Calculated properties

1. ordered Mg0.2Cd0.2Zn0.6S (11-20) in R3m, rhombohedral, 7.7 Å film: LDA IP 6.34 eV
2. MgCuClBr3 in Cm, monoclinic, freestanding sheet, 2 layers: LDA net magnetic moment μ 0.00 μB/atom
3. Si7C in P-43m, P substituting for Si (next to 1 C), 1 in 28: PBEsol density of electronic states g(E) within roughly 0.4 eV on either side of the Fermi level 0.133 states/eV per atom
4. Mg2ZnSi3N6 in Cm, monoclinic: r2SCAN E_f -0.88 eV per atom
5. niobium tungsten sulfide (NbWS4) in P-6m2, hexagonal, neutral V_W, 24-atom cell, from the pure elements: PBE+D3(BJ) defect formation enthalpy ΔHf 6.32 eV
6. ilmenite CdSnO3 (11-20), 11.0 Å film: PBE0 IP 8.17 eV
7. ordered In1.5Ga0.5O3 in R3, rhombohedral: HSEsol theoretical band gap Eg 2.88 eV
8. Pd-Au compound PdAu in R-3m, rhombohedral, (11-20) facet, 5.6 Å film: PET-OMAD-S (machine-learned potential) specific surface energy 1.60 J/m^2
9. Sb3GaSe4Te2, sheet: r2SCAN (remark: doubtful) electron affinity (EA) 4.55 eV
10. Na4SeSO8 in F222, orthorhombic, Cl_O (4-fold site), 1 in 16: r2SCAN substitution energy E_sub 1.61 eV
11. Pt-Ni-Cu compound PtNiCu2 in Pmm2, orthorhombic, (110) facet, 4.2 Å film: PBEsol theoretical band gap Eg 0.00 eV
12. iridium platinum silicide (IrPtSi2) in P21/m, monoclinic, In_Ir, 1 in 8: PBE (remark: doubtful: it includes the strain energy of another functional's geometry) substitution energy E_sub 3.76 eV
13. ordered Cd0.5Hg0.5S0.5Te0.5 (11-20) in P3m1, trigonal, 6.7 Å film: PET-MAD-S 1.6+D3(BJ) (machine-learned potential) specific surface energy 0.30 J/m^2
14. silver niobium sulfide (Ag3NbS4) in P-43m, cubic: PBE cell volume per atom 28.3 Å^3/atom
15. PtTe2 in P-3m1: PBEsol cell volume per atom 24.0 Å^3/atom; vs experiment: volume 24.43 Å³/atom (diffraction)
16. Co in Fm-3m, C substituting for Co, 1 in 27: PBEsol (remark: doubtful) substitution energy E_sub 2.03 eV
17. W4Mo in Fmmm, (010) surface, 4.5 Å film: r2SCAN density of electronic states g(E) within roughly 0.2 eV on either side of the Fermi level 0.962 states/eV per atom
18. TiSi in Cmmm, (100) surface, 9.1 Å film: WC work function Φ 3.67 eV
19. nickel silicide (NiSi2) in Fm-3m, cubic, (110) facet, 7.7 Å film: SevenNet-0 (machine-learned potential) specific surface energy 0.86 J/m^2
20. Si4N4SO in Cm, monoclinic, neutral V_N (site 1 of 2), 30-atom cell: PBE largest on-site spin moment 0.141 μ_B
21. SnSi in R3m: PBEsol E_f 0.19 eV per atom
22. ordered In0.5Ga0.5S (100) in Pmn21, orthorhombic, 3.8 Å film: PBEsol electron affinity (EA) 4.47 eV
23. magnesium zinc oxide (MgZn2O3) in C2, monoclinic, (100) facet, 9.7 Å film: PBE IP 5.56 eV
24. ordered Mg0.25Cd0.75I2, freestanding sheet: PBE+D4 (remark: doubtful: it includes the strain energy of another functional's geometry) E_f -0.95 eV per atom
25. HfPtSi2 in Pmc21, (010) surface, 20.4 Å film: PBE work function Φ 3.43 eV
26. rucklidgeite (PbBi2Te4): r2SCAN theoretical widest gap in the density of states around EF 0.706 eV, theoretical HOMO-LUMO gap 0.706 eV; vs experiment: band gap 0.23 eV (an indirect gap, at 17 K, by angle-resolved photoemission, on a single crystal)
27. Sn3SiGe2O12 in P2, monoclinic: r2SCAN (remark: doubtful: the cell and its end members may not have kept one structure) E_mix (ref. SnSiO4 and SnGeO4, both P2) 3.414 meV/atom
28. ordered Sn2Si0.5Ge0.5N4 in Pm, monoclinic, Al_Sn (site 3 of 4), 25% Al: PBE (remark: doubtful) M_tot per cell 0.485 μ_B, largest on-site spin moment 0.085 μ_B
29. bcc Fe (110) in Im-3m, cubic, 9.9 Å film: PBEsol specific surface energy 2.90 J/m^2; vs experiment: Fe (δ, Im-3m): mean surface energy 2.08 J/m² (polycrystal)
30. Bi2O2Se in I4/mmm, tetragonal, neutral O_i, 25-atom cell: PBE maximum displacement of a host atom from its unrelaxed position 0.637 angstrom
31. sphalerite (ZnS), (110) facet, 3.9 Å film: PBE theoretical band gap Eg 2.81 eV; vs experiment: ZnS (sphalerite, F-43m): band gap 3.8 eV (p-type)
32. Ga3AsSb2 (100) in I-4m2, tetragonal, 8.4 Å film: rSCAN electron affinity (EA) 4.15 eV